First-principles data

1. SnSi4 in Cm: MACE-MPA-0 (machine-learned potential) atomic volume 23.3 Å^3/atom
2. B2 CoFe in Pm-3m, +2% biaxial strain in the (001) plane: DFT (PBEsol) atomic volume 11.3 Å^3/atom; vs lab value: unstrained CoFe (Pm-3m): volume = 11.66 Å³/atom (diffraction)
3. Al2Ta in No. 180: r2SCAN+SOC atomic volume 16.6 Å^3/atom
4. Sn2Cu3Ni3 in No. 6, -2% uniaxial strain along [100]: DFT (PBE) atomic volume 13.6 Å^3/atom
5. ZnCsBr3 in No. 194: DFT (PBEsol) atomic volume 30.8 Å^3/atom
6. YSc5N6 in No. 12, +2% uniaxial strain along [100]: DFT (PBEsol) atomic volume 11.8 Å^3/atom
7. Hg4S2SeTe in P3m1, P3m1 order with 40% unlike pairs: MACE-MPA-0 (machine-learned potential) atomic volume 30.6 Å^3/atom
8. Cs2PbSnBr2Cl4 in I4/mmm: DFT (PBEsol) atomic volume 35.9 Å^3/atom
9. V2WMoSi8 in Cmm2: DFT (PBEsol) atomic volume 13.0 Å^3/atom
10. wurtzite aluminium nitride: r2SCAN+rVV10 atomic volume 10.4 Å^3/atom; vs lab value: volume = 10.43 Å³/atom (diffraction)
11. CuIn in P-6m2: DFT (PBEsol) atomic volume 17.1 Å^3/atom
12. Cs4ClBr3 in Cmmm: DFT (PBE) atomic volume 41.1 Å^3/atom
13. magnesium metastannate in No. 155, at 5 GPa: DFT (PBEsol) atomic volume 11.0 Å^3/atom
14. rock-salt sodium iodide, -4.5% uniaxial strain along [111]: DFT (PBEsol) atomic volume 32.3 Å^3/atom; vs lab value: unstrained NaI (Fm-3m): volume = 33.90 Å³/atom (diffraction)
15. pyrochlore cadmium pyrotantalate: SevenNet-l3i5 (machine-learned potential) atomic volume 13.2 Å^3/atom; vs lab value: volume = 12.71 Å³/atom (diffraction)
16. AlGa5Sb6 in No. 156: AM05 atomic volume 29.2 Å^3/atom